Computed values

Ta5Ge3 [I4/mcm, no. 140] by MACE-MPA-0 (a learned potential that was trained on PBE), at its own relaxed structure and not DFT's → energy of formation -0.36 eV/atom
CrB-type ZrNi by MS2 → energy of formation -0.44 eV/atom; vs lab value: formation enthalpy = -97.1 kJ/mol (powder, calorimetry)
hexagonal YMO [P63cm, no. 185] by rev-vdW-DF2 → lattice constant a 6.099 Å, lattice constant c 11.480 Å; vs lab value: a = 6.157, c = 11.418 Å (hexagonal ferroelectric, 300 K, neutron powder diffraction)
BaIn2O4 [P21/c, no. 14] by rev-vdW-DF2 → volume 15.0 Å³/atom; vs lab value: volume = 14.68 Å³/atom (diffraction)
YFe3 [R-3m, no. 166] by r2SCAN meta-GGA → volume 15.8 Å³/atom
Pd2ZrGa [Fm-3m, no. 225] by PET-OMATPES (a learned potential that was trained on r²SCAN), at its own relaxed structure and not DFT's → volume 16.5 Å³/atom
boron nitride [F-43m, no. 216] by RPBE → lattice constant a 3.644 Å; vs lab value: a = 3.62 Å (zincblende, 298 K)
orthorhombic dicalcium germanide by rVV10 → volume 28.0 Å³/atom; vs lab value: Ca2Ge (P63mc): volume = 31.39 Å³/atom (diffraction)
dicobalt boride [I4/mcm, no. 140] by revPBE → volume 8.9 Å³/atom; vs lab value: volume = 8.85 Å³/atom (diffraction)
rutile NiF2 [P42/mnm] by B3LYP → bulk modulus 113 GPa; vs lab value: bulk modulus = 120.7 GPa (adiabatic)
alamosite (lead(II) metasilicate) by PBE+D3 → lattice constant a 11.231 Å, lattice constant b 7.069 Å, lattice constant c 13.033 Å, cell angle β 119.41 degrees; vs lab value: a = 11.195, b = 7.037 Å (single crystal, single-crystal X-ray diffraction, on the paper's own axes)
ferrite (elemental iron) by DFT-LDA → bulk modulus 252 GPa; vs lab value: bulk modulus = 169.8 GPa (bcc)
pyrite-type ruthenium oxide by HSE06 hybrid DFT (remark: in its own antiferromagnetic order) → net moment 0.00 μB/atom
perovskite YTiO3 [Pnma] by BLYP (remark: the same as without the splitting, since it is a metal in BLYP) → highest phonon at Γ with LO-TO splitting 498 cm⁻¹
rock-salt MgS [Fm-3m] by r²SCAN0 → electronic permittivity 4.66; vs lab value: electronic permittivity = 5.1 (rock salt)
MnP-type PtGe [Pnma] by BLYP → lattice constant a 5.996 Å, lattice constant b 3.828 Å, lattice constant c 6.346 Å; vs lab value: a = 5.75, b = 3.72, c = 6.11 Å (powder, X-ray diffraction, on the paper's own axes)